Formula	Space group	System	measured	Functional	Result
ordered Zr0.25Ti1.75N	Amm2	-	-	DFT (PBE)	formation energy from the elements -1.28 eV atom⁻¹
rocksalt VC	-	biaxially strained by +1.6% in the (001) plane	-	DFT (PBEsol)	lowest zone-center optical phonon frequency (negative if imaginary) 517.1 1/cm
Cd3STe2	I4/mmm	-	-	DFT (r2SCAN)	mean atomic volume 26.1 Å3/atom
PtIrMo4Nb2	Pm	[010] axis strained uniaxially by -1.6%	-	DFT (LDA)	longest Pt bond length in the first coordination shell 2.816 Å; average lateral strain 0.420 %
GeSe	P63mc	-	GeSe (Pnma): density 5.6 g/cm³	rev-vdW-DF2	ρ 4.408 g/cm³; average distance from each atom to its closest neighbor 2.613 Å; unit-cell parameter a 4.754 Å; unit cell dimension c 5.836 Å; shortest interatomic distance involving Ge 2.613 Å
In3P2As	P3m1	+2% (0001) biaxial strain, out-of-plane dimension fixed	-	SevenNet-0 (machine-learned potential)	strain energy Es 8.005 meV atom⁻¹; average of the two in-plane principal stresses (tension taken as positive) 2.143 GPa
FePd6Au	P4/mmm	+1% biaxial strain in the (110) plane	-	DFT (PBEsol)	total magnetic moment per atom 0.59 μB per atom
CdF2	P42/mnm	+2.4% (001) biaxial strain, out-of-plane dimension fixed	unstrained CdF2 (Fm-3m): smallest direct gap 8.4 eV	DFT (PBE)	theoretical direct gap Eg,dir 2.908 eV